Simulation summary

- tetragonal SnTiBa2O6 (P4/mmm): HSE03 calculated band gap 3.76 eV
- orthorhombic PdK2As2 (Cmcm): hybrid DFT (HSE06) calculated band gap 1.56 eV
- Rb2NaAgTi2O6 (C2): DFT (r2SCAN) calculated band gap 2.84 eV
- SnPtS4 (C2/m), sheet, 1 layer: rev-vdW-DF2 calculated band gap 1.17 eV
- rhombohedral SnGeSeTe(11-20) slab (R3m), thickness t = 4.2 Å: HSE06@PBE calculated band gap 1.53 eV
- BiSb3Se2S4, 2D form: GLLB-SC calculated band gap 1.52 eV
- hexagonal Pd3Pt3SiGe2 (P-6): DFT (PBE) calculated band gap 0.00 eV
- Sc3Ga2AlN6 (Cm): DFT (PBEsol) calculated band gap 2.69 eV
- rhombohedral In3AlS6 (R3): DFT (PBEsol) calculated band gap 0.93 eV
- cubic GaAl3N4 (P-43m): DFT (PBE) calculated band gap 3.44 eV [lab value: GaAl3N4 (alloy, P63mc): band gap 5.2 eV (film, doped, 295 K, photoluminescence)]
- trigonal MgBeO2(11-20) slab (P3m1), thickness t = 7.6 Å: HSE06@PBE calculated band gap 5.00 eV
- rhombohedral BiSbSeTe2 (R3m): PBE+D3(BJ) calculated band gap 0.18 eV